Calculated properties

compound & space group & system & theory & remark & calculated VBM–CBM gap [eV] & expt. \\
\hline
Ni3Ru5Ge2Si2 & #6 & - & PBEsol & - & 0.00 & - \\
SrAgNiAs2 & #119 & - & PBE & - & 0.00 & - \\
In5GaN6 & #157 & (10-10) facet, film 15.6 angstroms in thickness & PBEsol & - & 0.33 & - \\
Ta2CN & Imm2 & - & r2SCAN+SOC & - & 0.00 & - \\
Ga2TeSe & #160 & two-dimensional (2D) nanosheet, 4-layer & rVV10 & doubtful: the gap is so narrow that the bands may be crossed or inverted & 0.12 & GaTe0.5Se0.5 (alloy, monoclinic, C2/m): band gap = 1.8 eV (nanostructure, photoluminescence) \\
Ga2Al3As5 & #8 & (11-20) facet, film 6.0 angstroms in thickness & HSE06 & - & 0.94 & - \\
HfWO5 & #51 & - & HSE06@PBE & - & 1.85 & - \\
ScNbCo2Sb2 & R3m & (11-20) surface, 4.2 Å film & LDA & doubtful: the gap is so narrow that the bands may be crossed or inverted & 0.13 & - \\
Mg2AlIn3S8 & #166 & - & HSE06 & - & 2.57 & - \\
InAlSb2 & #156 & (11-20) facet, film 4.5 angstroms in thickness & HSE06@PBE & - & 1.99 & - \\
Mg3ZnSO3 & Amm2 & - & HSE06@PBE & - & 2.41 & - \\
SrPSe3 & - & two-dimensional (2D) nanosheet & PBE+D3 & - & 2.13 & - \\
α-cadmium sulfate & #31 & (100) facet, film 6.6 angstroms in thickness & PW91 & - & 2.92 & - \\
zinc oxide & - & (110)-oriented film, t ≈ 10 Å, outermost Zn atoms replaced with Ni & PBE & doubtful: the gap is so narrow that the bands may be crossed or inverted & 0.13 & - \\
CdHg2ZnS2Se2 & #25 & - & PBE0 & - & 1.64 & - \\
cassiterite (tin dioxide) & - & (110) facet, film 13.5 angstroms in thickness & HSE06@PBE & - & 2.32 & SnO2 (P42/mnm): band gap = 3.6 eV (n-type) \\
BaAg2SnS4 & #23 & - & HSE06@PBE & - & 1.38 & optical gap = 1.77 eV (at room temperature, by diffuse reflectance, on a polycrystalline sample) \\
BiSbS3 & Cm & sheet, 1 layer & HSE06@PBE & - & 1.92 & - \\
Nb4Se5S3 & - & two-dimensional (2D) nanosheet & PBEsol & - & 0.00 & - \\
Nb2CN & #123 & - & PBEsol & - & 0.00 & - \\
CuAuAgSn & #216 & - & WC & - & 0.00 & - \\
KF & - & (110) film, about 11 Å thick, with Na for the outermost K & PBEsol & - & 4.73 & - \\
2H-barium cobaltite & - & - & PBEsol & - & 0.00 & - \\
hexagonal close-packed potassium & - & (0001) facet, film 3.9 angstroms in thickness & PBE+D3(BJ) & - & 0.00 & bulk K (bcc, Im-3m): band gap = 0 eV (a metal, no gap) \\